Calculated properties

Q: What does RPBE give for Th3IrSe2 in C2/m?
A: The adsorption energy of N by RPBE is -1.47 eV.

Task: estimate the LDA result for a (0001)-oriented surface of Ti3SnC2 in P6_3/mmc.
Answer: surface energy 2.0 J/m²

Task: estimate the r2SCAN+rVV10 result for CdClF in R-3m.
Answer: magnetic moment 0.0 μB per atom

Task: estimate the r2SCAN+rVV10 result for Y4PtS2 in Cmcm.
Answer: volume 24 Å³ per atom

Task: estimate the r²SCAN result for PrMnSi in P4/nmm.
Answer: shear modulus 51 GPa and Young's modulus 124 GPa

Q: What does HSE06 with spin-orbit coupling where it matters, averaged at 300 K, over all directions give for CuAu-ordered In0.5Ga0.5P in P-4m2?
A: The mean hole mass in HSE06 is 0.47 mₑ.

Q: What does BEEF-vdW, on RPBE's structures give for a (100)-oriented surface of TiW7 in P4/mmm?
A: The adsorption energy of H by BEEF-vdW is -0.81 eV.

Q: What does an estimate of Ce³⁺'s light (PBEsol ΔSCF and a learned potential's force constants, scaled to measurement) give for Sr2P2Se6 in P2_1/c?
A: The estimated energy of Ce³⁺'s 5d-4f emission is 2.58 eV.